{"formula": "Rb2MgMnF6", "sg": "P4/mmm", "xc": "HSE06", "remark": "not the ground state", "unit-cell parameter a [Å]": 5.892, "lattice parameter c [Å]": 4.183, "density ρ [g/cm3]": 4.164, "⟨dNN⟩ [Å]": 2.222, "shortest Mn–neighbor distance in the first coordination shell [Å]": 2.091, "first-shell Mn bond distance (max.) [Å]": 2.155}
{"formula": "YbGa2Al2", "sg": "I4/mmm", "xc": "r²SCAN", "remark": "doubtful: two programs disagree under PBEsol", "unit-cell parameter a [Å]": 4.190, "lattice parameter c [Å]": 10.90}
{"formula": "Na4Si3Ge", "sg": "Pmm2", "xc": "r²SCAN", "unit-cell parameter a [Å]": 3.822, "unit-cell edge length b [Å]": 4.685, "lattice parameter c [Å]": 10.67, "density ρ [g/cm3]": 2.163, "⟨dNN⟩ [Å]": 2.712, "shortest Na–neighbor distance in the first coordination shell [Å]": 3.072}
{"formula": "Cu2ZnSnS4", "sg": "Ama2", "case": "+0.8% axial strain in the [100] direction", "experiment": "unstrained Cu2ZnSnS4 (kesterite, I-4): density 4.56 g/cm³", "xc": "r²SCAN", "unit-cell parameter a [Å]": 7.729, "unit-cell edge length b [Å]": 7.718, "lattice parameter c [Å]": 10.74, "density ρ [g/cm3]": 4.554, "⟨dNN⟩ [Å]": 2.304, "shortest S–neighbor distance in the first coordination shell [Å]": 2.237}
{"formula": "InAl3P4", "sg": "Amm2", "case": "+2% biaxial strain in the (100) plane", "xc": "GGA-PBEsol", "unit-cell parameter a [Å]": 3.890, "unit-cell edge length b [Å]": 8.037, "lattice parameter c [Å]": 11.36, "density ρ [g/cm3]": 2.991, "⟨dNN⟩ [Å]": 2.406, "shortest P–neighbor distance in the first coordination shell [Å]": 2.378}
{"formula": "Hf2GaAl3", "sg": "R-3m", "xc": "r²SCAN", "unit-cell parameter a [Å]": 5.251, "lattice parameter c [Å]": 12.73, "density ρ [g/cm3]": 8.321, "⟨dNN⟩ [Å]": 2.758}
{"formula": "alpha-V3S", "experiment": "a = 9.47, c = 4.589 Å (diffraction)", "xc": "r²SCAN", "unit-cell parameter a [Å]": 9.396, "lattice parameter c [Å]": 4.526, "density ρ [g/cm3]": 6.147, "⟨dNN⟩ [Å]": 2.341}
{"formula": "Mn7Ge", "sg": "Fm-3m", "xc": "r²SCAN", "unit-cell parameter a [Å]": 7.861, "density ρ [g/cm3]": 6.251, "⟨dNN⟩ [Å]": 2.779}
{"formula": "Bi2Te3", "sg": "P-3m1", "case": "+2% (0001) biaxial strain", "experiment": "unstrained Bi2Te3 (rhombohedral, R-3m): density 7.7 g/cm³ (293 K)", "xc": "HSE06+D3", "unit-cell parameter a [Å]": 4.451, "lattice parameter c [Å]": 10.61, "density ρ [g/cm3]": 7.301, "⟨dNN⟩ [Å]": 3.100, "shortest Te–neighbor distance in the first coordination shell [Å]": 3.060, "first-shell Te bond distance (max.) [Å]": 3.260}
{"formula": "NbVS2Se2", "sg": "P-3m1", "case": "ferromagnetic (0001) planes stacked antiferromagnetically", "xc": "rVV10", "unit-cell parameter a [Å]": 3.407, "lattice parameter c [Å]": 12.12, "density ρ [g/cm3]": 4.987, "⟨dNN⟩ [Å]": 2.512}
{"formula": "CClF3", "sg": "Cmc2_1", "case": "at 4.5 gigapascals", "xc": "HSE06+D3", "unit-cell parameter a [Å]": 6.561, "unit-cell edge length b [Å]": 8.964, "lattice parameter c [Å]": 4.373, "density ρ [g/cm3]": 2.698, "⟨dNN⟩ [Å]": 1.409}
{"formula": "TaNb3Ni8Cu4", "sg": "Fmm2", "case": "at 2.5 gigapascals", "xc": "r²SCAN", "unit-cell parameter a [Å]": 8.573, "unit-cell edge length b [Å]": 10.38, "lattice parameter c [Å]": 8.806, "density ρ [g/cm3]": 10.03, "⟨dNN⟩ [Å]": 2.488, "shortest Ni–neighbor distance in the first coordination shell [Å]": 2.472}
{"formula": "H-type La2Si2O7", "sg": "P-1", "case": "+1.6% uniaxial strain along [010]", "experiment": "La2Si2O7 (P-1): a = 6.811, b = 6.866, c = 12.502 Å (single crystal, single-crystal diffraction, on the paper's own axes); unstrained La2Si2O7 (monoclinic, P21/c): density 4.85 g/cm³", "xc": "r²SCAN", "unit-cell parameter a [Å]": 6.806, "unit-cell edge length b [Å]": 6.984, "lattice parameter c [Å]": 12.48, "density ρ [g/cm3]": 5.034, "⟨dNN⟩ [Å]": 1.765, "shortest O–neighbor distance in the first coordination shell [Å]": 1.600}
{"formula": "YIr2B2", "sg": "Fddd", "experiment": "a = 5.751, b = 9.247, c = 10.832 Å (diffraction, on the paper's own axes)", "xc": "r²SCAN", "unit-cell parameter a [Å]": 5.815, "unit-cell edge length b [Å]": 9.283, "lattice parameter c [Å]": 10.79, "density ρ [g/cm3]": 11.29, "⟨dNN⟩ [Å]": 2.245}
{"formula": "Sc2C3N6", "sg": "R-3c", "xc": "HSE06", "unit-cell parameter a [Å]": 5.993, "lattice parameter c [Å]": 28.88, "density ρ [g/cm3]": 2.329, "⟨dNN⟩ [Å]": 1.394, "shortest N–neighbor distance in the first coordination shell [Å]": 1.219, "first-shell N bond distance (max.) [Å]": 1.219}
{"formula": "Ni2AgCu2Al5", "sg": "C2/m", "case": "-1.2% (010) biaxial strain", "xc": "r²SCAN", "unit-cell parameter a [Å]": 11.96, "unit-cell edge length b [Å]": 4.067, "lattice parameter c [Å]": 6.732, "density ρ [g/cm3]": 5.898, "⟨dNN⟩ [Å]": 2.426, "shortest Ni–neighbor distance in the first coordination shell [Å]": 2.357}